Benchmark for cubic K2SiF6

Volume. Calculations give 15.66 Å³/atom with PBE, 15.64 Å³/atom with PET-OMat-S (machine-learned potential), 14.33 Å³/atom with optB86b-vdW, 13.05 Å³/atom with LDA, 13.89 Å³/atom with r2SCAN+rVV10, 14.41 Å³/atom with r²SCAN, 14.26 Å³/atom with SCAN, 14.61 Å³/atom with PBEsol, 15.7 Å³/atom with SevenNet-0 (machine-learned potential), 15.28 Å³/atom with PBE0, 14.93 Å³/atom with MACE-MPA-0+D3(BJ) (machine-learned potential), 14.74 Å³/atom with PET-OMAD-S (machine-learned potential), 15.63 Å³/atom with SevenNet-l3i5 (machine-learned potential) and 15.29 Å³/atom with HSE06. In the lab it is 14.99 Å³/atom (diffraction), 14.47 Å³/atom (diffraction) and 14.95 Å³/atom (298 K, diffraction).

Band gap. Calculations give 7.20 eV with PBE, 11.90 eV with mBJ, 9.75 eV with HSEsol, 9.93 eV with HSE06, 8.70 eV with r2SCAN+rVV10, 11.85 eV with GW (G₀W₀@PBE), 7.52 eV with rev-vdW-DF2, 10.59 eV with PBE0@PBE, 7.76 eV with PW91, 7.84 eV with LDA, 7.46 eV with PBEsol, 12.97 eV with GW (G₀W₀@r2SCAN), 10.38 eV with PBE0 and 8.60 eV with r²SCAN. Measurements give 9.6 eV (optical gap, powder, 7.3 K, exciton peak in synchrotron VUV luminescence excitation spectrum).

Highest zone-center phonon (calculated without LO-TO splitting). Calculations give 737 cm⁻¹ with HSE06, 733 cm⁻¹ with r²SCAN, 692.4 cm⁻¹ with PBE, 735 cm⁻¹ with r2SCAN+rVV10 and 724.4 cm⁻¹ with PBEsol. In the lab it is 722 cm⁻¹ (cubic, powder, infrared and INS).

Lattice constant a. Calculations give 8.072 Å with PBEsol, 8.017 Å with r²SCAN and 8.261 Å with PBE. Measurements give 8.134 Å, 8.133 Å (hieratite), 8.19 Å (J1_1 (K2PtCl6 type), diffraction) and 8.17 Å (K2PtCl6 type).

Density. Calculations give 2.74 g/cm³ with vdW-DF-cx, 2.82 g/cm³ with r²SCAN, 2.93 g/cm³ with r2SCAN+rVV10, 2.574 g/cm³ with PBE, 2.66 g/cm³ with HSE06, 2.85 g/cm³ with r2SCAN0, 2.782 g/cm³ with PBEsol and 2.66 g/cm³ with PBE0. Experiment gives 2.665 g/cm³ (hieratite), 2.75 g/cm³ (hieratite), 2.66 g/cm³ (cubic) and 2.668 g/cm³ (hieratite, measured specific gravity).

Formation energy. Calculations give -3.368 eV/atom with PBEsol+D3, -3.418 eV/atom with r²SCAN, -3.296 eV/atom with HSE06, -3.506 eV/atom with r2SCAN0, -3.127 eV/atom with SevenNet-0 (machine-learned potential), -3.191 eV/atom with PBEsol, -3.143 eV/atom with PBE, -3.383 eV/atom with LDA, -3.441 eV/atom with PET-MAD-S 1.6 (machine-learned potential), -3.194 eV/atom with SevenNet-l3i5 (machine-learned potential), -3.378 eV/atom with SCAN, -3.459 eV/atom with r2SCAN+rVV10, -3.303 eV/atom with PBE0 and -3.046 eV/atom with MS2. In the lab it is -2956 kJ/mol, or -3.4041 eV/atom (formation enthalpy, 298 K), -2956 kJ/mol, or -3.404 eV/atom (formation enthalpy, 298.15 K, National Bureau of Standards evaluated thermochemical data) and -2966 kJ/mol, or -3.416 eV/atom (formation enthalpy, cubic).